DFT results

Formula & Symmetry & Case & Method & Remark & Result & observed \\
\hline
NbAgIn2 & P4/mmm & Mg substituting for Ag, 1 in 8 & r2SCAN+D3(BJ)-ATM & - & electronic DOS in a window of about ±0.4 eV centered on the Fermi energy 0.348 states/eV per atom & - \\
Ni2 O6 Pb1 Pt1 & R3, no. 146 & neutral Li interstitial, 40-atom supercell & LDA & - & electronic DOS in a window of about ±0.4 eV centered on the Fermi energy 0.475 states/eV per atom; spin polarization P close to the Fermi level -16.82 %; total magnetic moment per cell 0.293 μB; highest spin magnetic moment among all atomic sites 1.102 μB & - \\
B20 NiSi & P2$_1$3, no. 198 & C on the Si site, on 1 of 16 sublattice sites & HSE06 & - & energy of substitution 3.92 eV & - \\
Ag1 Ga1 La1 Sc1 & F$\bar{4}$3m, no. 216 & neutral Sc-on-La antisite, 32-atom supercell & rMS-RPBEl & - & electronic DOS in a window of about ±0.4 eV centered on the Fermi energy 0.822 states/eV per atom & - \\
Ti2Mn2Co2SnGe & P-4m2 & - & PBEsol & - & formation energy referenced to the F$\bar{4}$3m phases of TiMnCoGe and TiMnCoSn 17.69 meV/atom & - \\
Cd3 Li1 O4 Rb1 & Cm, no. 8 & - & MACE-MPA-0+D3(BJ) (machine-learned potential) & without LO-TO splitting & top zone-centre optical mode 495 1/cm & - \\
RhNbO4 & P2/c & (001) surface, 7.7 Å film & MACE-MPA-0 (machine-learned potential) & - & E$_{surf}$ 1.01 J m-2 & - \\
Zr4GaN2S & P-6m2 & Hf substituting for Zr (site 2 of 2), 1 in 16 & HSE06 & - & electronic DOS in a window of about ±0.4 eV centered on the Fermi energy 0.334 states/eV per atom & - \\
(0 0 1)-oriented Cu1 O4 W1 surface & P2$_1$/c, no. 14 & thickness t = 5.3 Å & N12 & not the ground state & E$_{vac}$ − E$_{CBM}$ 6.76 eV & - \\
double perovskite Ba$_2$MoNiO$_6$ & - & - & r2SCAN+rVV10 & not the ground state & highest spin magnetic moment among all atomic sites 1.702 μB & ordered moment 2.04 μB (for Ni, by neutron diffraction, on a powder) \\
omega-phase Ti & - & Re on a lattice site (11-fold site), on 1 of 36 sublattice sites & PBEsol & - & electronic DOS in a window of about ±0.4 eV centered on the Fermi energy 1.226 states/eV per atom & - \\
Fe7Co & Pmmm & Ga substituting for Co, 1 in 4 & r2SCAN & - & electronic DOS in a window of about ±0.4 eV centered on the Fermi energy 0.577 states/eV per atom; spin polarization P close to the Fermi level -36.63 %; total magnetic moment per cell 76.6 μB; highest spin magnetic moment among all atomic sites 2.676 μB & - \\
damiaoite (PtIn$_2$) & - & Mo on the Pt site, on 1 of 8 sublattice sites & r2SCAN & doubtful & electronic DOS in a window of about ±0.4 eV centered on the Fermi energy 0.405 states/eV per atom & - \\
Co3 Si1 & P6$_3$/mmc, no. 194 & W on the Si site, on 1 of 6 sublattice sites & mBEEF & - & electronic DOS in a window of about ±0.4 eV centered on the Fermi energy 0.890 states/eV per atom & - \\
ordered Hf$_{0.125}$Zr$_{0.875}$N & P$\bar{6}$m2, no. 187 & C on the N site (site 2 of 4), 12.5% C substitution & HISS & - & electronic DOS in a window of about ±0.4 eV centered on the Fermi energy 0.180 states/eV per atom & - \\
FeIr2 & C2/m & (100) surface, 14.0 Å film & HSE06 & not the ground state; doubtful: it includes the strain energy of another functional's geometry & E$_{surf}$ 2.74 J m-2 & - \\
LaNbO4 & P2/c & (010) surface, 5.7 Å film & HSE06 & - & E$_{surf}$ 0.96 J m-2 & - \\
(0 1 0)-oriented Cu6 Pd5 Pt1 surface & Cmmm, no. 65 & thickness t = 12.6 Å & PBEsol & - & computed energy band gap 0.00 eV & - \\
HfWSi & Pnma & Zn substituting for Si, 1 in 8 & r2SCAN & - & energy of substitution 1.39 eV & - \\
Al3 Co2 Hf3 Rh1 & P31m, no. 157 & - & vdW-DF3-opt2 & - & electronic DOS in a window of about ±0.4 eV centered on the Fermi energy 0.665 states/eV per atom & - \\
Nb3Ru4Al & P4/mmm & (110) surface, 6.5 Å film & r2SCAN & - & E$_{surf}$ 2.28 J m-2 & - \\
Co1 Ir2 Ru1 & I$\bar{4}$m2, no. 119 & - & LDA & - & electronic DOS in a window of about ±0.4 eV centered on the Fermi energy 1.264 states/eV per atom & - \\
Sc2Ge2Se5 & Cm & (010) surface, 5.5 Å film & PBEsol & - & valence band maximum below the vacuum level 5.05 eV & - \\
PdF5 & C2/c & neutral F interstitial, 36-atom cell, Pd-rich & vdW-DF3-opt1 & doubtful: it includes the strain energy of another functional's geometry & defect formation energy 1.73 eV & - \\